Task: estimate the GGA-PBE result for CuGaW2O8 in P2 (+0.5% biaxial strain in the (010) plane).
Answer: cell length a 4.692 Å, unit-cell edge length b 5.700 Å, unit-cell edge length c 5.017 Å, density ρ 7.786 g/cc, ⟨d_NN⟩ 1.905 Å and shortest center-to-vertex distance in the Ga coordination polyhedron 1.996 Å

Task: estimate the GGA-PBE result for Mg3AsBi in Cmme (at 4 GPa).
Answer: cell length a 7.603 Å, unit-cell edge length b 10.26 Å, unit-cell edge length c 6.270 Å, density ρ 4.847 g/cc, ⟨d_NN⟩ 2.635 Å and shortest center-to-vertex distance in the Bi coordination polyhedron 2.946 Å

As measured, Cs2NaLaCl6 (elpasolite, Fm-3m) has a density of 3.26 g/cm³ (single crystal, Ce-doped).
Q: What does r²SCAN give for Cs2NaLaCl6 in P4/mmm (external pressure of 4 GPa)?
A: The cell length a is 7.379 Å, the unit-cell edge length c is 5.388 Å, the density ρ is 3.624 g/cc, the ⟨d_NN⟩ is 2.820 Å, the shortest center-to-vertex distance in the Cs coordination polyhedron is 3.690 Å and the largest Cs–ligand distance in the first coordination shell is 3.751 Å.

Task: estimate the GGA-PBEsol result for Hf2TiN2O in I4/mmm.
Answer: cell length a 3.146 Å, unit-cell edge length c 13.20 Å, density ρ 11.41 g/cc and ⟨d_NN⟩ 2.179 Å

Q: What does GGA-PBEsol give for BaAl2SnO6 in R32 (external pressure of 7.5 GPa)?
A: The cell length a is 5.287 Å, the unit-cell edge length c is 13.14 Å, the density ρ is 6.361 g/cc and the ⟨d_NN⟩ is 1.977 Å.

Q: What does GGA-PBEsol give for Mo6GaAl in Pm-3?
A: The cell length a is 4.918 Å, the density ρ is 9.387 g/cc and the ⟨d_NN⟩ is 2.530 Å.

Task: estimate the PBE+D3(BJ) result for InAlNSb in Pm.
Answer: cell length a 5.696 Å, unit-cell edge length b 3.207 Å, unit-cell edge length c 8.678 Å, density ρ 5.818 g/cc, ⟨d_NN⟩ 2.199 Å and lattice parameter β (conventional cell) 91.95 °

When TiSi (Pnma) is measured, a = 6.55, b = 3.64, c = 4.99 Å (published cell of synthetic TiSi, on the paper's own axes). When unstrained TiSi (yeite, FeB type, Pnma) is measured, the density is 4.24 g/cm³ (single crystal, calculated from EBSD cell and empirical formula).
Q: What does r²SCAN give for B27 TiSi (-1% [001] uniaxial strain)?
A: The cell length a is 6.528 Å, the unit-cell edge length b is 3.640 Å, the unit-cell edge length c is 4.941 Å, the density ρ is 4.297 g/cc, the ⟨d_NN⟩ is 2.467 Å and the shortest center-to-vertex distance in the Si coordination polyhedron is 2.387 Å.

Q: What does GGA-PBE give for Ga3AlN4 in Pm?
A: The cell length a is 5.194 Å, the unit-cell edge length b is 3.195 Å, the unit-cell edge length c is 5.532 Å, the density ρ is 5.284 g/cc, the ⟨d_NN⟩ is 1.935 Å and the lattice parameter β (conventional cell) is 90.04 °.

Q: What does GGA-PBEsol give for SrAl2HfO6 in Imm2?
A: The cell length a is 5.308 Å, the unit-cell edge length b is 7.416 Å, the unit-cell edge length c is 5.209 Å, the density ρ is 6.738 g/cc and the ⟨d_NN⟩ is 1.952 Å.

Q: What does GGA-PBE give for NiCuAl2 in P4/mmm (+2% isotropic strain within the (001) plane)?
A: The cell length a is 2.986 Å, the unit-cell edge length c is 5.763 Å, the density ρ is 5.693 g/cc, the ⟨d_NN⟩ is 2.539 Å, the shortest center-to-vertex distance in the Ni coordination polyhedron is 2.522 Å and the largest Ni–ligand distance in the first coordination shell is 2.522 Å.

Measurements on PdS2 (Pbca) find a = 5.46, b = 5.541, c = 7.531 Å (powder, on the paper's own axes). Measurements on unstrained PdS2 (orthorhombic, Pbca) find a density of 4.71 g/cm³.
Task: estimate the PBE+D3(BJ) result for PdS2 in Pbca (+1.6% biaxial strain in the (010) plane).
Answer: cell length a 5.598 Å, unit-cell edge length b 5.551 Å, unit-cell edge length c 7.231 Å, density ρ 5.040 g/cc, ⟨d_NN⟩ 2.166 Å and shortest center-to-vertex distance in the Pd coordination polyhedron 2.331 Å

Task: estimate the GGA-PBEsol result for NaSbO2 in P4mm (remark: doubtful).
Answer: cell length a 3.901 Å and unit-cell edge length c 3.913 Å

Q: What does GGA-PBE give for Li4CaCdGe2 in R-3m (-2% isotropic strain within the (0001) plane)?
A: The cell length a is 4.539 Å, the unit-cell edge length c is 23.82 Å, the density ρ is 3.815 g/cc, the ⟨d_NN⟩ is 2.707 Å, the shortest center-to-vertex distance in the Li coordination polyhedron is 2.606 Å and the largest Li–ligand distance in the first coordination shell is 3.274 Å.

Q: What does GGA-PBEsol give for ordered Sc0.5In0.5N in P2/m?
A: The cell length a is 5.586 Å, the unit-cell edge length b is 3.238 Å, the unit-cell edge length c is 10.68 Å, the density ρ is 6.555 g/cc, the ⟨d_NN⟩ is 2.254 Å and the lattice parameter β (conventional cell) is 99.76 °.

Q: What does GGA-PBE give for HfTi2 in C2/m (-1.2% [001] uniaxial strain)?
A: The cell length a is 10.97 Å, the unit-cell edge length b is 3.073 Å, the unit-cell edge length c is 6.985 Å, the density ρ is 7.962 g/cc, the ⟨d_NN⟩ is 2.913 Å and the shortest center-to-vertex distance in the Hf coordination polyhedron is 2.966 Å.

Q: What does GGA-PBEsol give for Ag3Cu2NiSn2 in R3m?
A: The cell length a is 4.473 Å, the unit-cell edge length c is 22.09 Å, the density ρ is 9.721 g/cc and the ⟨d_NN⟩ is 2.672 Å.

Q: What does GGA-PBEsol give for CoNiGeSi in Pm (+2% [001] uniaxial strain)?
A: The cell length a is 5.258 Å, the unit-cell edge length b is 3.151 Å, the unit-cell edge length c is 5.952 Å, the density ρ is 7.353 g/cc, the ⟨d_NN⟩ is 2.287 Å and the shortest center-to-vertex distance in the Ge coordination polyhedron is 2.295 Å.

Q: What does GGA-PBE give for LiCuIn2Se4 in I-4 (-1.2% biaxial strain in the (001) plane)?
A: The cell length a is 5.857 Å, the unit-cell edge length c is 12.06 Å, the density ρ is 4.942 g/cc, the ⟨d_NN⟩ is 2.502 Å, the shortest center-to-vertex distance in the Se coordination polyhedron is 2.440 Å and the largest Se–ligand distance in the first coordination shell is 2.640 Å.

Task: estimate the GGA-PBE result for Sn2GeC in P-4m2.
Answer: cell length a 3.964 Å, unit-cell edge length c 5.748 Å, density ρ 5.921 g/cc, ⟨d_NN⟩ 2.385 Å, shortest center-to-vertex distance in the Ge coordination polyhedron 2.599 Å and largest Ge–ligand distance in the first coordination shell 2.599 Å

When unstrained Nb2O5 (phase not stated) is measured, the density is 4.7 g/cm³.
Q: What does r²SCAN give for Nb2O5 in Pbam (-0.5% [010] uniaxial strain)?
A: The cell length a is 5.527 Å, the unit-cell edge length c is 3.547 Å, the density ρ is 3.660 g/cc, the ⟨d_NN⟩ is 1.847 Å, the shortest center-to-vertex distance in the Nb coordination polyhedron is 1.793 Å and the largest Nb–ligand distance in the first coordination shell is 2.093 Å.

Q: What does GGA-PBE give for KBiO2 in R-3m (at 5 GPa)?
A: The cell length a is 3.562 Å, the unit-cell edge length c is 18.45 Å, the density ρ is 6.883 g/cc, the ⟨d_NN⟩ is 2.501 Å, the shortest center-to-vertex distance in the O coordination polyhedron is 2.428 Å and the largest O–ligand distance in the first coordination shell is 2.428 Å.

Task: estimate the GGA-PBEsol result for ordered NiGe0.5Si0.5 in Pmc21 (+3% [100] uniaxial strain).
Answer: cell length a 3.489 Å, unit-cell edge length b 5.557 Å, unit-cell edge length c 5.167 Å, density ρ 7.231 g/cc, ⟨d_NN⟩ 2.294 Å and shortest center-to-vertex distance in the Ge coordination polyhedron 2.318 Å

Q: What does GGA-PBE give for Sr2HfZrO6 in Amm2 (at 8 GPa)?
A: The cell length a is 8.186 Å, the unit-cell edge length b is 5.788 Å, the unit-cell edge length c is 5.794 Å, the density ρ is 6.545 g/cc, the ⟨d_NN⟩ is 2.182 Å and the shortest center-to-vertex distance in the Zr coordination polyhedron is 2.030 Å.

In the lab, unstrained CaZn2P2 (CaAl2Si2 type, P-3m1) shows a = 4.038, c = 6.836 Å (X-ray diffraction).
Q: What does GGA-PBEsol give for CaZn2P2 in P-3m1 (+0.75% isotropic strain within the (11-20) plane)?
A: The cell length a is 4.006 Å, the unit-cell edge length c is 6.783 Å, the density ρ is 4.124 g/cc, the ⟨d_NN⟩ is 2.510 Å, the shortest center-to-vertex distance in the Zn coordination polyhedron is 2.410 Å and the largest Zn–ligand distance in the first coordination shell is 2.513 Å.

Task: estimate the PBE+U result for Gd2Ru2In3 in Pnma.
Answer: cell length a 18.85 Å, unit-cell edge length b 4.229 Å and unit-cell edge length c 7.872 Å

Task: estimate the GGA-PBEsol result for SrPbHfTiO6 in Pmmm (+3% biaxial strain in the (001) plane).
Answer: cell length a 4.152 Å, unit-cell edge length b 5.804 Å, unit-cell edge length c 5.545 Å, density ρ 7.670 g/cc, ⟨d_NN⟩ 2.152 Å and shortest center-to-vertex distance in the Ti coordination polyhedron 1.953 Å

Q: What does GGA-PBEsol give for Pb2TiSnO6 in P4mm (+2% isotropic strain within the (001) plane)?
A: The cell length a is 4.069 Å, the unit-cell edge length c is 7.982 Å, the density ρ is 8.507 g/cc, the ⟨d_NN⟩ is 2.095 Å, the shortest center-to-vertex distance in the O coordination polyhedron is 1.831 Å and the largest O–ligand distance in the first coordination shell is 2.053 Å.

Q: What does GGA-PBE give for ordered W0.5Mo0.5Co3 in P-6m2?
A: The cell length a is 5.103 Å, the unit-cell edge length c is 4.087 Å, the density ρ is 11.41 g/cc and the ⟨d_NN⟩ is 2.496 Å.

Task: estimate the GGA-PBEsol result for ordered MgGe0.5Si0.5O3 in R3 (-3.6% isotropic strain within the (0001) plane).
Answer: cell length a 4.685 Å, unit-cell edge length c 13.90 Å, density ρ 4.623 g/cc, ⟨d_NN⟩ 1.822 Å, shortest center-to-vertex distance in the Si coordination polyhedron 1.747 Å and largest Si–ligand distance in the first coordination shell 1.820 Å

In the lab, Al2O3 (hexagonal, R-3c) shows a density of 3970 kg/m³.
Q: What does GGA-PBEsol give for Al2O3 in Cmc21?
A: The cell length a is 9.719 Å, the unit-cell edge length b is 5.530 Å, the unit-cell edge length c is 4.942 Å, the density ρ is 2.549 g/cc, the ⟨d_NN⟩ is 1.730 Å and the shortest Al–X distance (X any atom) is 1.688 Å.

Task: estimate the GGA-PBE result for InHF2 in P4/mmm.
Answer: cell length a 4.254 Å, unit-cell edge length c 3.709 Å, density ρ 3.805 g/cc, ⟨d_NN⟩ 1.991 Å, shortest center-to-vertex distance in the F coordination polyhedron 2.127 Å and largest F–ligand distance in the first coordination shell 2.127 Å